Calculated properties

| formula | space group | case | experiment | functional | remark | result |
|---|---|---|---|---|---|---|
| cubic YZrIn2 | Fm-3m | - | - | r2SCAN meta-GGA | - | calculated VBM–CBM gap 0.00 eV |
| hexagonal CdCo3Ge2 | P6/mmm | - | - | HSE03 | doubtful | near-E_F spin polarization -25.02 % |
| orthorhombic Al5PN2Sb2 | Imm2 | - | - | PET-OMat-S (machine-learned potential) | - | enthalpy of formation -0.35 eV/atom |
| CuAgGa2Br8 | C2 | - | - | r2SCAN meta-GGA | - | total (electronic + ionic) dielectric constant 5.3 |
| hexagonal ZrS2 | P6_3mc | biaxially strained by -1.5% in the (0001) plane | unstrained ZrS2 (P-3m1): highest zone-centre phonon 335 cm⁻¹ (Raman at room temperature) | BEEF-vdW | without LO-TO splitting | maximum zone-center phonon frequency (no LO-TO splitting) 347 1/cm |
| monoclinic Tl3Ga3SSe5 | Cm | - | - | r2SCAN+D3(BJ) | - | effective mass of electrons 0.10 m_e |
| MgScPtCu | F-43m | - | - | r2SCAN meta-GGA | - | lowest Γ-point phonon frequency excluding acoustic modes (imaginary reported as negative) 91.97 1/cm; electron-phonon coupling constant λ 0.400; electronic mean free path at T = 300 K 7.186 nm |
| trigonal Zr4TiHfN6 | P3m1 | - | - | HSE06 hybrid DFT | - | density of states within about 0.4 eV of the Fermi energy 0.276 states/eV per atom |